First-principles data

| crystal | symmetry | case | theory | remark | result | expt. |
|---|---|---|---|---|---|---|
| tetragonal AGS | - | - | mBJ | - | computed min. direct gap 2.293 eV | band gap 2.64 eV (optical absorption edge) |
| TiVO4 | Pmmm | (001)-plane biaxial strain: -0.5% | PBEsol | - | net magnetization 0.17 μB/atom | - |
| LiBiS2 | Amm2 | - | PBEsol | - | heat of formation -0.65 eV per atom | - |
| RbGeBrI2 | Cm | - | PBEsol | - | cell volume per atom 38.8 Å³/atom | - |
| ordered Cd0.5Zn0.5F2 | Cmmm | - | GW (G0W0@PBE) | - | computed min. direct gap 6.112 eV | - |
| MnFePt6 | Fm-3m | - | LDA | not the ground state | density of states within about 0.2 eV of the Fermi energy 0.902 states/eV per atom; highest spin magnetic moment among all atomic sites 3.492 Bohr magnetons | - |
| tungsten(IV) oxide | R3m | - | rev-vdW-DF2 | - | second-order elastic constant C33 54.78 GPa; second-order elastic constant C44 12.31 GPa; polycrystalline Poisson's ratio ν (Hill average) 0.258 | - |
| TaPtTe4 | P2/m | - | r2SCAN+rVV10 | - | density of states within about 0.2 eV of the Fermi energy 0.567 states/eV per atom | - |
| ordered AlP0.25As0.75 | Pmm2 | (001)-plane biaxial strain: +2% | LDA | - | computed E_gap 1.20 eV | - |
| WAs2O7 | P21/c | +2.4% biaxial strain in the (010) plane | PBEsol | doubtful | hole conductivity effective mass (directional harmonic mean) 2.959 m_0 | - |
| CsNO | Amm2 | - | r2SCAN | - | lowest zone-center optical phonon frequency (negative if imaginary) 104.8 cm⁻¹ | - |
| ordered CdS0.5Se0.5 | - | sheet | LAK | doubtful | CBM depth below vacuum 4.16 eV | - |
| In6TeO12 | R-3 | - | PBEsol+U | - | electron effective mass 0.17 m_0 | - |
| LiScFe2O4 | P4/mmm | - | PBE | - | net magnetization 0.70 μB/atom | - |
| CuAu-ordered In0.5Ga0.5Sb | - | - | PBE | - | cell volume per atom 33.2 Å³/atom | - |
| Hf3NbC4 | Pm-3m | - | r2SCAN | doubtful | density of states at the Fermi level 0.177 states/eV per atom | - |